Computed values

In₈AlGaP₂As₈ [Pm] by PET-OMat-S (machine-learned potential) → average volume per atom 27.8 Å³ per atom
AlGa₅P₂As₄ [P1] by PET-OMat-S (machine-learned potential) → average volume per atom 22.7 Å³ per atom
rhombohedral Bi₂Se₃ by PBEsol+D3(BJ) → average volume per atom 27.2 Å³ per atom [experiment: volume 28.38 Å³/atom (diffraction)]
monoclinic BaBiO₃ [C2/m] by r²SCAN → average volume per atom 16.6 Å³ per atom [experiment: volume 16.35 Å³/atom (diffraction)]
PdPtAs₄ [P2₁/c] by GGA-PBEsol → average volume per atom 17.9 Å³ per atom
Cs₂TiBrICl₄ [I4mm] by PET-MAD-S 1.6+D3(BJ) (machine-learned potential) → average volume per atom 32.1 Å³ per atom
HfTiV₂O₈ [P2] by GGA-PBEsol → average volume per atom 11.6 Å³ per atom
MgCd₄O₅ [Cm] by GGA-PBEsol → average volume per atom 15.2 Å³ per atom